First-principles data

## monoclinic zirconium dioxide (space group P21/c)
r²SCAN results
cell length a: 5.154 Å
length of lattice vector b: 5.227 Å
lattice parameter c: 5.330 Å
mass density: 5.779 g cm⁻³
nearest-neighbor distance averaged over all atoms: 2.088 Å
lattice parameter β (conventional cell): 99.41 degrees
lab value: a = 5.145, b = 5.208 Å (monoclinic (baddeleyite), on the paper's own axes), density 5.68 g/cm³ (α)

## Al2BiSbTe4 (space group P2/m)
DFT-LDA results
density of states within about 0.2 eV of the Fermi energy: 0.449 states/eV per atom

## ZrNbBi (space group I4/mmm)
GGA-PBEsol results
volume: 21.8 A^3/atom

## Mn2SnS4 (space group Cmmm), +0.75% shear strain between [010] and [100]
r²SCAN results
lowest optical phonon frequency at Γ (imaginary shown as negative): 74.70 cm-1

## BaMg5P4 (space group P-3m1), +1.5% uniaxial strain along [1-100]
r²SCAN results
energy relative to the unstrained structure: 1.068 meV per atom
uniaxial stress σ (positive in tension): 1.020 GPa

## magnesium metavanadate (MgV2O6) (space group C2/m), at 8 GPa
GGA-PBEsol results
lowest optical phonon frequency at Γ (imaginary shown as negative): 180.0 cm-1
orientation-averaged phonon thermal conductivity at 300 K: 7.151 W m⁻¹ K⁻¹
mean phonon thermal conductivity κph at 300 K, excluding phonon-isotope scattering: 7.171 W m⁻¹ K⁻¹

## BaMgAl2Ga (space group F222)
r²SCAN results
density of states within about 0.4 eV of the Fermi energy: 0.346 states/eV per atom
maximum zone-centre phonon frequency ω_max of the modelled cell: 322.4 cm-1
enthalpy of mixing ΔH_mix from the I-4m2 end members BaMgGa3 and BaMgAl3: 32.87 meV per atom

## Ti2Rh2Co3Ni (space group Fmmm), -1.2% uniaxial strain along [001]
r²SCAN results
lowest optical phonon frequency at Γ (imaginary shown as negative): 113.6 cm-1

## Zn2SnSe4 (space group I-4), at 1.5 GPa
GGA-PBEsol results
lowest optical phonon frequency at Γ (imaginary shown as negative): 67.04 cm-1

## BeCd3ZnTe5 (space group R3m)
PET-OMat-S (machine-learned potential) results
ΔEf: -0.39 eV per atom

## La2AgAu (space group Amm2)
HSE results
calculated electronic band gap: 0.00 eV

## CaPdTe (space group F-43m)
r²SCAN-L results
ΔEf: -1.13 eV per atom

## Co2Si2Ge (space group P-3m1)
SevenNet-0 (machine-learned potential) results
remark: without LO-TO splitting
highest Γ-point phonon frequency: 372 cm-1

## La2IrAg (space group P21/m)
HISS results
calculated electronic band gap: 0.00 eV

## RbPtH2 (space group Cmcm)
GGA-PBEsol results
remark: doubtful: the k-mesh, or the interpolation on it, may be too coarse
density of states within about 0.2 eV of the Fermi energy: 0.153 states/eV per atom

## HfNb2Mo3 (space group Amm2)
PET-MAD-S 1.6 (machine-learned potential) results
ΔEf: -0.03 eV per atom